When PrHg₂ in P6/mmm, No. 191 (+3.6% shear, axes [11̄00] and [0001]) is calculated with GGA-PBE (remark: not the ground state), the calculated bandgap energy is 0.0 eV.
When SbCl3 in R-3 (at 1 GPa) is calculated with optB88-vdW, the calculated bandgap energy is 2.7 eV.
We ran GGA-PBE on a 2D sheet of PbO (lead(II) oxide) (lattice fixed to that of SnO) and found that its calculated bandgap energy is 3.1 eV.
We ran HSE06@PBE on Ga4Al2P5Sb in Cm (+0.8% biaxial strain in the (010) plane) and found that its calculated bandgap energy is 1.2 eV.
We ran GGA-PBE on NiAs-type molybdenum mononitride in P6₃/mmc, No. 194 (ε = +4.5% along [112̄0], all other strain components zero) and found that its calculated bandgap energy is 0.0 eV. Measurements on unstrained MoN (P63mc) find a band gap of 0 eV (a metal, no gap).
When a 2D sheet of Bi₃Sb₃SeS₂Te₆ (-1.6% in-plane biaxial strain) is calculated with GGA-PBEsol, the calculated bandgap energy is 0.9 eV.
We ran GGA-PBE on LiSnNO in Pca2₁, No. 29 and found that its calculated bandgap energy is 1.6 eV.
When β-lithium orthovanadate (-0.8% [010] uniaxial strain) is calculated with GGA-PBEsol, the calculated bandgap energy is 3.9 eV. Measurements on unstrained Li3VO4 (Pmn21) find an optical gap of 3.87 eV (single crystal, UV-visible transmission edge).
We ran GGA-PBE on YNbO4 in P21 (+2.25% uniaxial strain along [001]) and found that its calculated bandgap energy is 2.7 eV. When YNbO4 (C2/c) is measured, the optical gap is 4.4 eV (at an unstated temperature, from Tauc plots of transmittance, on a single crystal).
We ran r2SCAN meta-GGA on defect chalcopyrite CdAl2Te4 in I-4 and found that its calculated bandgap energy is 2.2 eV.
When cubic copper(I) selenide is calculated with GGA-PBE, the calculated bandgap energy is 0.0 eV. In the lab, Cu2Se (Fm-3m) shows a band gap of 1.2 eV (fluorite, 300 K, direct, uncertain).
When ordered Hf₀.₅Ti₀.₅O₂ in P4̄m2, No. 115 (at 3 GPa) is calculated with TPSS, the calculated bandgap energy is 2.7 eV. Experimentally, Hf0.5Ti0.5O2 (orthorhombic, Pbcn) has an optical gap of 3.42 eV (film, as deposited, indirect allowed transition, XPS Hf:Ti 0.48:0.52, optical absorption).
When Cs₂YAsSe in P6̄m2, No. 187 (biaxially strained by +1% in the (0001) plane) is calculated with GGA-PBE, the calculated bandgap energy is 0.2 eV.
We ran HSE06@PBE on CaZrO₃ (calcium zirconate) in P4mm, No. 99 (lattice fixed to that of PbZrO₃) and found that its calculated bandgap energy is 5.1 eV.
When a 2D sheet of BiTeCl (bismuth tellurochloride) is calculated with HSE06+D3(BJ), the calculated bandgap energy is 2.5 eV.
We ran GGA-PBEsol on AgP₃ in Pm3̄m, No. 221 and found that its calculated bandgap energy is 0.0 eV.
When ilmenite-type lithium tantalate in R3̄, No. 148 (+5.4% shear, axes [112̄0] and [0001]) is calculated with HSE06@PBE, the calculated bandgap energy is 6.2 eV. Experimentally, unstrained LiTaO3 (R3c) has a band gap of 4.8 eV.
When Ga₂S₂Te in I4₁md, No. 109 (+2.4% biaxial (001) strain at constant perpendicular cell length) is calculated with DFT-LDA, the calculated bandgap energy is 1.9 eV.
We ran GGA-PBE on BaTiO3 in Amm2 (-3% biaxial strain in the (010) plane) and found that its calculated bandgap energy is 2.3 eV. In the lab, unstrained BaTiO3 (tetragonal perovskite) shows a band gap of 3.2 eV (approximate value).
When ordered Hf₀.₅Ti₀.₅Se₂ in Cmmm, No. 65 (+1.5% [100] uniaxial strain) is calculated with GGA-PBEsol, the calculated bandgap energy is 0.0 eV.
When ScAlB2N4 in Pm (-3% uniaxial strain along [001]) is calculated with r2SCAN0, the calculated bandgap energy is 4.4 eV.
When CdSnF₄ in R3̄m, No. 166 is calculated with DFT-LDA, the calculated bandgap energy is 1.9 eV.
When Sr2GaTaO6 in I4/m (-2% uniaxial strain along [001]) is calculated with HSE06@PBE, the calculated bandgap energy is 6.0 eV.
We ran LAK on NaLaHf2O6 in I-42m and found that its calculated bandgap energy is 4.8 eV.